DFT results

[r2SCAN] Er3CuAu2Al3 (P-62m), (11-21) surface: surface energy = 1.36 J/m²
[r2SCAN+rVV10] orthorhombic strontium thulium oxide (SrTm2O4) (Pnma): V/N = 13.8 Å³ per atom [experiment: volume = 14.26 Å³/atom (diffraction)]
[r2SCAN+rVV10] GaGe2Bi (I-42d): enthalpy of formation = 0.11 eV/atom
[r2SCAN] monoclinic calcium ruthenium germanide (Ca2RuGe2) (C2/m): V/N = 21.7 Å³ per atom